First-principles data

DFT-PBEsol predicts that Ni2BiSbAs2 (space group P2_1, no. 4) has a mean atomic volume of 18.3 Å³/atom.
Measurements on Ge (P43212) find a volume of 20.45 Å³/atom (diffraction). DFT (r2SCAN) gives Ge-III a mean atomic volume of 20.9 Å³/atom.
PET-OMAD-S (machine-learned potential) gives BaSrTe2 (space group P4/mmm) a mean atomic volume of 39.2 Å³/atom.
rev-vdW-DF2 predicts that ZrPt2S3Se3 (space group P3m1) has a mean atomic volume of 21.1 Å³/atom.
DFT (r2SCAN) gives Sn3Si (space group Imm2, no. 44) (external pressure of 0.5 GPa) a mean atomic volume of 30.7 Å³/atom.
Experiment gives NiSn (P63/mmc) a volume of 18.18 Å³/atom (diffraction). MACE-MPA-0 (machine-learned potential) predicts that NiSn (space group C2/m, no. 12) has a mean atomic volume of 16.9 Å³/atom.
hybrid DFT (HSE06) gives Sc2S2Se (space group Immm) a mean atomic volume of 22.8 Å³/atom.
DFT-PBEsol predicts that BaMgGa4 (space group P6/mmm, no. 191) has a mean atomic volume of 22.2 Å³/atom.
DFT-PBEsol predicts that SnGe (space group F-43m) has a mean atomic volume of 28.6 Å³/atom.
mBEEF predicts that cubic Laves phase LaAl2 (space group Fd-3m) has a mean atomic volume of 21.9 Å³/atom.
hybrid DFT (HSE06) predicts that ScNbNi4Al2 (space group P-6m2, no. 187) has a mean atomic volume of 13.8 Å³/atom.
DFT-PBEsol predicts that ZrNi2P2 (space group I4/mmm, no. 139) has a mean atomic volume of 12.7 Å³/atom.
BEEF-vdW gives CdInSbS (space group R3m, no. 160) a mean atomic volume of 32.2 Å³/atom.
DFT-PBEsol predicts that VFe4AlSi2 (space group R3m, no. 160) (-1.6% [0001] uniaxial strain) has a mean atomic volume of 10.6 Å³/atom.
DFT (r2SCAN) predicts that IrMn7 (space group Fm-3m, no. 225) (-0.5% [001] uniaxial strain) (remark: doubtful) has a mean atomic volume of 15.1 Å³/atom.
DFT (r2SCAN) gives InGa3NSb3 (space group P3m1, no. 156) a mean atomic volume of 25.9 Å³/atom.